DFT results

Li2PbSn (space group P4/mmm, tetragonal), +3% axial strain in the [110] direction
functional: vdW-DF-cx
volume: 21.6 Å³/atom

NiFe (space group R-3m, rhombohedral), +1.5% (0001) biaxial strain
functional: DFT-PBEsol
strain normal to the (0001) plane: -0.769 %

TiVCSn (space group P3m1, trigonal), external pressure of 12 GPa
functional: DFT-PBEsol
net magnetic moment: 0.07 μB/atom

CaCl2 (space group P42/mnm)
functional: GW (G₀W₀@PBE)
theoretical band gap: 8.41 eV
observed: CaCl2 (Pnnm): band gap 10.5 eV (single crystal, XPS and quantum yield)

Cd2FeClBr5 (space group P3m1, trigonal)
functional: rVV10
net magnetic moment: 0.44 μB/atom

SrFI (space group P63/mmc, hexagonal)
functional: SevenNet-l3i5 (machine-learned potential)
shear modulus (Hill average): 18.33 GPa
Young's modulus (Hill average): 46.99 GPa
elastic constant C11: 76.36 GPa
elastic constant C12: 34.88 GPa
elastic constant C13: 16.68 GPa
elastic constant C33: 48.37 GPa

ZrGeCSi (space group P3m1, trigonal)
functional: DFT-PBEsol
density: 4.687 g/cm³
mean distance to the nearest neighbour: 2.090 Å
lattice constant a: 3.796 Å
lattice constant c: 5.789 Å
mean distance from the Zr site to its 3 nearest neighbours: 2.193 Å

Cs2CdSe2O6 (space group R-3m, rhombohedral)
functional: DFT (LDA)
density: 5.452 g/cm³
mean distance to the nearest neighbour: 2.013 Å
lattice constant a: 5.752 Å
lattice constant c: 20.16 Å
mean distance from the Cs site to its 9 nearest neighbours: 3.121 Å
observed: a = 5.825, c = 20.801 Å (298 K, diffraction)

NbRe3S4Se4 (space group Pm)
functional: PBE+D3(BJ)
mean distance from the Re site to its 6 nearest neighbours: 2.481 Å

ordered ZnSe0.5Te0.5 (space group P-4m2, tetragonal)
functional: DFT-PBE
mean electron effective mass: 0.08 m_e

Sc3BBi (space group Pm-3m, cubic)
functional: DFT (LDA)
Poisson's ratio (Hill average): 0.187
longitudinal speed of sound in a polycrystal: 5.458 km/s
transverse speed of sound in a polycrystal: 3.386 km/s
elastic Debye temperature: 415.6 K

Fe4Co3Ni (space group P4/mmm, tetragonal)
functional: PET-OMat-S (machine-learned potential)
volume: 11.5 Å³/atom

SrNbO2S (space group P4/mmm, tetragonal)
functional: DFT (LDA)
density of states within about 0.2 eV of the Fermi level: 0.258 states/eV per atom
shear modulus (Hill average): 69.59 GPa
Young's modulus (Hill average): 180.6 GPa
elastic constant C11: 366.6 GPa
elastic constant C12: 124.5 GPa
elastic constant C13: 39.68 GPa

full-Heusler NbFe2Al (space group Fm-3m, cubic)
functional: MACE-MPA-0 (machine-learned potential)
formation energy: -0.37 eV/atom

Ta2Nb4S15 (space group Cm, monoclinic)
functional: DFT-PBEsol
volume: 22.4 Å³/atom

B6N5As (space group P-6m2, hexagonal)
functional: r2SCAN+D3(BJ)
volume: 10.6 Å³/atom